First-principles data

| crystal | space group | case | experimental value | functional | remark | result |
|---|---|---|---|---|---|---|
| HfTa2Si6 | C222 | neutral tantalum vacancy (VTa), 36-atom host supercell, chemical potentials taken from the elemental phases | - | PET-MAD-S 1.6 (machine-learned potential) | - | formation energy 4.11 eV |
| TiGeSb(100) surface | P4/nmm | film thickness 5.5 Å | - | GGA-PBEsol | - | work function Φ 4.33 eV |
| AgCuIn6 | C2/m | (110) surface, 7.8 Å film | - | r²SCAN | - | DOS near EF (about ±0.2 eV) 0.397 states/eV per atom |
| Al2Cu | Cmcm | (010) surface, 11.7 Å film | bulk Al2Cu (Al2Cu type, I4/mcm): band gap = 0 eV (a metal, no gap) | r²SCAN+D3(BJ)-ATM | - | calculated Eg 0.00 eV |
| Ni2MnIn | Fm-3m | neutral Mn-on-Ni antisite, 32-atom cell, from the pure elements | - | r²SCAN | doubtful: it includes the strain energy of another functional's geometry | formation energy 0.64 eV |
| MgO(110) surface | F-43m | film thickness 6.4 Å | MgO (Fm-3m): mean surface energy = 1.2 J/m² (approximate experimental value) | rigid-ion Morse (force field) | - | surface energy σ 1.28 J/m2 |
| LaY3Se4 | Pm-3m | strontium on the lanthanum site (SrLa), 1 out of 4 | - | r²SCAN | - | substitution energy -0.02 eV |
| WPI | P6_3mc | 2D form, 2-layer-thick film | - | PBE+D3(BJ) | doubtful | work function Φ 3.05 eV |
| PbSnO2 | P4mm | - | - | LDA | - | atomic volume 17.6 Å^3/atom |
| GeBiSbTe4 | P2_1/m | 2D form, 2-layer-thick film | bulk GeBiSbTe4 (trigonal, R-3m): band gap = 0.2 eV | LDA | - | calculated direct gap Eg,dir 0.460 eV |
| Cu3Sn(0001) surface | P6_3/mmc | film thickness 4.3 Å | bulk Cu3Sn (Cmcm): band gap = 0 eV (metallic, no gap) | GGA-PBE | - | calculated Eg 0.00 eV |
| Ge6SiC(11-20) surface | P3m1 | film thickness 9.5 Å | - | LDA | doubtful: it includes the strain energy of another functional's geometry | surface energy σ 0.93 J/m2 |